Q: What does HSE06 hybrid DFT give for FLi₄O₄P (#4)?
A: The theoretical energy gap is 8.19 eV.

Task: estimate the r2SCAN meta-GGA result for NdMg3Pt3In2 (Amm2).
Answer: volume per atom 20.5 Å³/atom

Q: What does r2SCAN meta-GGA give for distrontium cuprate (#47)?
A: The volume per atom is 14.5 Å³/atom.
In the lab, Sr2CuO3 (Immm) shows a volume of 14.54 Å³/atom (diffraction).

Q: What does r2SCAN meta-GGA give for O₆TeU (#148)?
A: The compression modulus is 42 GPa.

Task: estimate the DFT (PBE) result for Nb3CAs2 (P63/mmc).
Answer: compression modulus 189 GPa

Task: estimate the DFT (PBE) result for gallium phosphite (#1).
Answer: magnetic moment per atom 0.00 μ_B/atom

Task: estimate the r2SCAN+D4 result for C₃H₄O₂Se (#1).
Answer: lattice energy U_L 95.7 kJ/mol

Task: estimate the an optimally tuned hybrid (PBE-based) result for BaB2O3F2 (P31m).
Answer: optimally tuned short-range exact-exchange fraction 35.8 % and spatial spread of the Wannier orbital on which the hybrid functional is tuned 0.92 Å²

Q: What does r2SCAN meta-GGA give for Na₃OS₃V (#36)?
A: The magnetic moment per atom is 0.00 μ_B/atom.

Q: What does r2SCAN+U give for NbO₅V₄ (#87)?
A: The maximum local magnetic moment is 2.31 μB and the magnetization is 1.57 T.

Q: What does HSEsol give for InAlTe2 (I4/mcm)?
A: The magnetic moment per atom is 0.00 μ_B/atom.

Task: estimate the DFT (PBEsol) result for FeSb (P63/mmc).
Answer: theoretical density 8.77 g cm⁻³ and density of states at the Fermi level 0.63 per eV per atom
When FeSb (P63/mmc) is measured, the density is 8.05 g/cm³ (hexagonal, X-ray diffraction).

Q: What does DFT (PBE) give for Cl₄Cs₂CuNa (#70)?
A: The volume per atom is 33.9 Å³/atom.

Q: What does r2SCAN meta-GGA give for ordered Ta₀.₂₅Nb₀.₇₅ (#223)?
A: The theoretical density is 10.31 g cm⁻³, the cohesive energy (E_coh) is 6.75 eV/atom and the density of states at the Fermi level is 0.99 per eV per atom.

Task: estimate the r2SCAN+U fit to orders result for potassium pentafluoromanganate(III) (#123) (transition: Néel).
Answer: paramagnetic Curie temperature θ_p by total-energy mapping of magnetic orders -190 K

Q: What does HSEsol give for Cs₂HgI₆Th (#225)?
A: The volume per atom is 55.0 Å³/atom.